DFT results

NiAs-type CrTe was studied in MACE-MPA-0 (machine-learned potential) (remark: without LO-TO splitting), where its maximum zone-center phonon frequency (no LO-TO splitting) equals 191 cm^-1.
Within PET-OMat-S (machine-learned potential), CoPt₃ (Pm-3m) (remark: without LO-TO splitting) is found to have a maximum zone-center phonon frequency (no LO-TO splitting) of 188 cm^-1.
Within r²SCAN+D3(BJ), CuC2N3 (Cmcm) (-1% biaxial strain in the (001) plane) (remark: without LO-TO splitting) is found to have a maximum zone-center phonon frequency (no LO-TO splitting) of 2407 cm^-1. Experiment gives unstrained CuC2N3 (Cmcm) a highest zone-centre phonon of 2294 cm⁻¹ (powder, Raman and infrared spectroscopy).
Within MACE-MPA-0 (machine-learned potential), Nb₂Fe₃Sn₂ (R3m) (in the Nb₂Ru₃Sn₂ lattice) (remark: without LO-TO splitting) is found to have a maximum zone-center phonon frequency (no LO-TO splitting) of 176 cm^-1.
BiGaO₃ (Pcca) ((010)-plane biaxial strain: +0.75%) was studied in r2SCAN (remark: without LO-TO splitting), where its maximum zone-center phonon frequency (no LO-TO splitting) equals 735 cm^-1.
CdHe₂TiF₆ (Fm-3m) was studied in SevenNet-l3i5 (machine-learned potential) (remark: without LO-TO splitting), where its maximum zone-center phonon frequency (no LO-TO splitting) equals 630 cm^-1.
Within MACE-MPA-0 (machine-learned potential), CoAuAgIn₂ (P3m1) (remark: without LO-TO splitting) is found to have a maximum zone-center phonon frequency (no LO-TO splitting) of 183 cm^-1.
Within PBEsol, CaGaAlSe₂S₂ (P2₁) (remark: without LO-TO splitting) is found to have a maximum zone-center phonon frequency (no LO-TO splitting) of 442 cm^-1.